RePt3 in I4/mmm by HISS => lowest zone-centre optic mode frequency (negative when imaginary) 118.8 1/cm
MgZnCd2Te4 in Cm by DFT (r2SCAN) => ε(0) 9.8
MgLa2 in Cmcm by DFT-PBEsol => a-axis lattice constant 3.792 Å, cell length b 17.50 Å, c-axis length 5.708 Å, crystal density 5.296 g cm⁻³, mean NN distance 3.374 Å
Sc2Ru3Sn in Cmmm by DFT-PBEsol => average volume per atom 15.9 Å³/atom
NaBeAs in P4/nmm by DFT-PBEsol => lowest zone-centre optic mode frequency (negative when imaginary) 101.6 1/cm, ⟨ε∞⟩ 8.496, polarization-averaged long-wavelength refractive index 2.915
Zn2PBr in I-42d, -0.5% uniaxial strain along [001] by PET-OMat-S (machine-learned potential) => average volume per atom 24.4 Å³/atom
Zn5CdTe5Se in Cm by GLLB-SC => hole conductivity effective mass (directional harmonic mean) 0.243 mₑ
Sc6SiGeC2 in Fm-3m, biaxial ε∥ = +1.6%, (001) plane by DFT (r2SCAN) (remark: without LO-TO splitting) => highest phonon wavenumber at q = 0 (without LO–TO splitting) 605 1/cm
ZrPtIn in P63/mmc by DFT-PBEsol => E_form -0.78 eV atom⁻¹
ZrTaC in C2/m by DFT (LDA) (remark: doubtful: it includes the strain energy of another functional's geometry) => E_form -0.59 eV atom⁻¹
GeSnS3Te in P3m1, biaxial ε∥ = -1.5%, (0001) plane by HSE06+D3(BJ) => N(E) within ~0.2 eV of EF 0.236 states/eV per atom, avg. in-plane stress (+ = tension) -1.831 GPa
ordered Mg0.5Zn0.5O in R3m, under an applied pressure of 10 GPa by WC => theoretical band gap 1.88 eV [measured: Mg0.5Zn0.5O (alloy): band gap 4.5 eV (film)]
Sr2CrNbO6 in C2/m, +1% uniaxial strain parallel to [010] by hybrid DFT (HSE06) (remark: not the ground state; without LO-TO splitting) => highest phonon wavenumber at q = 0 (without LO–TO splitting) 852 1/cm
SrCaSc4O8 in F-43m by r²SCANh => theoretical band gap 5.13 eV
CaMg2NP in P4/mmm by PET-OMAD-S (machine-learned potential) => Hill shear modulus 65.53 GPa, Hill-averaged Young's modulus 155.2 GPa, C11 170.9 GPa, C12 62.00 GPa, C13 25.49 GPa, C33 171.6 GPa
L12 Ni3Sn in Pm-3m, (001) plane strained biaxially by +3%, remaining dimensions unchanged by DFT (r2SCAN) => mean NN distance 2.647 Å, shortest bond length from Ni to its first coordination sphere 2.647 Å, longest Ni–neighbour distance in the first coordination sphere 2.686 Å
ordered Cd0.2Zn0.8S in R3m by PET-OMat-S (machine-learned potential) => lowest zone-centre optic mode frequency (negative when imaginary) 40.19 1/cm
Ba3Pb3Sr2Ta4O18 in P-6 by DFT-PBEsol => CBM effective mass 1.14 mₑ
Sc3Ag2Zn in P4/mmm by DFT-PBEsol => lowest zone-centre optic mode frequency (negative when imaginary) 80.12 1/cm
Ir2CuZn in P4mm by hybrid DFT (HSE06) => N(E) within ~0.4 eV of EF 0.509 states/eV per atom
copper silver sulfide in Cmcm by hybrid DFT (HSE06) => average volume per atom 19.2 Å³/atom [measured: volume 18.00 Å³/atom (diffraction)]
BaMg2Cu2 in I4/mmm, uniaxial ε_[001] = +1.5%, ε⊥ = 0 by DFT (r2SCAN) (remark: without LO-TO splitting) => highest phonon wavenumber at q = 0 (without LO–TO splitting) 242 1/cm
Nb3CrC4 in Pm-3m by DFT (r2SCAN) => crystal density 7.236 g cm⁻³, mean NN distance 2.215 Å, a-axis lattice constant 4.430 Å, Nb–neighbour distance averaged over the 6 closest atoms 2.215 Å, Cr–neighbour distance averaged over the 6 closest atoms 2.215 Å
Cd4SSe2Te in P2/m by PET-MAD-S 1.6 (machine-learned potential) (remark: without LO-TO splitting) => highest phonon wavenumber at q = 0 (without LO–TO splitting) 182 1/cm
strontium aluminum niobate in I4/m by DD-r²SCANH+SOC => theoretical lowest direct band-gap energy E_dir 5.518 eV
Hg2Ga2S3Se in Cm by r²SCAN+rVV10 => E_form -0.35 eV atom⁻¹
In2Al2P3As in R3m, lattice parameters set to In2Ga2P3As values by DFT (r2SCAN) => mean NN distance 2.443 Å, Al-site bond length averaged over the 4 nearest neighbours 2.424 Å
Ta5VCN5 in P3m1 by BEEF-vdW => N(E) within ~0.4 eV of EF 0.309 states/eV per atom
Ni7Au in Fm-3m by EAM (force field) => B0 168 GPa
TiGe3Te8 in P2 by DFT (r2SCAN) => average volume per atom 30.0 Å³/atom
Sn2SSeTe2 in Pm by HSE06+D3(BJ) => average volume per atom 26.5 Å³/atom
YScAuAg in F-43m by DFT-PBEsol => B0 94 GPa